DFT results

With HSE06@PBE, we obtain for MgCd$_4$ZnS$_6$ (P3m1) ((10$\bar{1}$0) in-plane biaxial strain of +1.2%) a calculated band gap of 2.22 eV.
Calculations on ordered Cd$_{0.5}$Zn$_{0.5}$Se (P3m1) (cell parameters taken from MgZnSe$_2$) with GGA-PBEsol yield a calculated band gap of 0.76 eV. In experiments on unstrained Cd0.5Zn0.5Se (alloy, F-43m), the band gap is 2.1 eV (experimental value quoted from Adachi's 2009 compilation).
With r²SCAN, we obtain for Hf5SiN8 (I-4) a calculated band gap of 2.14 eV.
Calculations on TiSiC$_2$ (P3m1) ((11$\bar{2}$0) in-plane biaxial strain of +1.6%) with DFT-LDA (remark: doubtful: the k-points may have missed a band edge, or a crossing of bands) yield a calculated band gap of 1.06 eV.